DFT results

Ga2AlN3 (space group Immm) was studied in DFT (LDA), where its volume per atom equals 8.9 Å³/atom.

D022 TaAl3 (space group I4/mmm) was studied in BLYP, where its volume per atom equals 16.5 Å³/atom. As measured, TaAl3 (I4/mmm) has a volume of 15.75 Å³/atom (293 K, diffraction).

Within SevenNet-0 (machine-learned potential), hexagonal intermetallic CoIn₃ (space group P6₃/mmc) is found to have a volume per atom of 24.2 Å³/atom. Experimentally, CoIn3 (P42/mnm) has a volume of 20.70 Å³/atom (diffraction).

CuIn (space group R-3m) was studied in DFT-PBEsol, where its volume per atom equals 17.4 Å³/atom.